First-principles data

BeF5Tl3 (Fm-3m); r2SCAN+rVV10; average volume per atom: 18.2 A^3/atom
wolframite-type GaO4Ta (P2/c); r2SCAN; ρ: 8.22 g/cc; E_compound − E_competing phases: -15 meV per atom; cohesive energy E_c: 6.38 eV atom⁻¹
CsNa2Pb2Cl7 (I4/mmm); HSE06; calculated E_g^dir: 3.00 eV
As3Fe2Mn4 (Amm2); PBE; magnetization M: 1.49 μ_B/atom
BeF4Na2 (Fddd); PBE; ρ: 2.47 g/cc; E_compound − E_competing phases: 9 meV per atom; cohesive energy E_c: 4.51 eV atom⁻¹; vs lab value: BeF4Na2 (Pnma): density = 2.47 g/cm³
Ca3MnSnTe2 (P4/nmm); r2SCAN; average volume per atom: 29.4 A^3/atom
BrCl5Sn3 (Amm2); r2SCAN+rVV10; ρ: 4.30 g/cc; E_compound − E_competing phases: 22 meV per atom; cohesive energy E_c: 3.18 eV atom⁻¹
VFeRu2 (Fm-3m); PBE; average volume per atom: 13.4 A^3/atom
Bi2IBr (C2/m); HSEsol; calculated VBM–CBM gap: 1.00 eV; vs lab value: BiBr0.5I0.5 (alloy, C2/m): band gap = 0.1 eV (77 K, laser ARPES on cleaved)
O2Os (I4/m), compare: structure; PBEsol; DFT energy gap at the PBEsol level: 0.13 eV
Ru2Sb (Fm-3m), no spin; r2SCAN+rVV10; ρ: 9.94 g/cc; cohesive energy E_c: 4.93 eV atom⁻¹; D(E_F): 1.82 per eV per atom
FeNi8S8 (Fm-3m), double counting: fixed, kelvin: 600; PBEsol+DMFT at 600 K with a fixed double counting, paramagnetic; E_g (DMFT, paramagnetic): 0.0 eV; DMFT mass enhancement: 1.6; Sommerfeld coefficient γ per formula unit from DMFT: 60.4 mJ/(mol K²); maximum persistent local moment μ_loc (one Cartesian component, paramagnetic DMFT): 1.2 μB; largest DMFT instantaneous on-site magnetic moment (z component): 2.17 μB
Na2Bi2Fe3F17 (P-1); HSE06; calculated E_g^dir: 3.99 eV
NaCaBi (P4/nmm); r2SCAN+rVV10; ρ: 4.21 g/cc; cohesive energy E_c: 2.68 eV atom⁻¹
CsBe2H5 (C2); r2SCAN; calculated VBM–CBM gap: 4.70 eV
CrKO4P (Pmn2_1); r2SCAN (remark: the magnetic order is undecided); magnetization M: 0.57 μ_B/atom